Simulation summary

crystal; symmetry; case; measured; method; volume [Å³/atom]
wurtzite InAs; P63mc; -; InAs (F-43m): volume 27.79 Å³/atom (diffraction); PW91; 29.6
O₆Sr₂TaTi; P4/mmm, tetragonal; -; -; vdW-DF-cx; 12.5
GaO₆Sc₃; R3, rhombohedral; at a pressure of 20 GPa; -; r2SCAN+D3(BJ)-ATM; 10.7
ordered Cd₀.₇₅Hg₀.₂₅Te; P4̄3m, cubic; at a pressure of 4 GPa; -; PET-OMAD-S (machine-learned potential); 31.7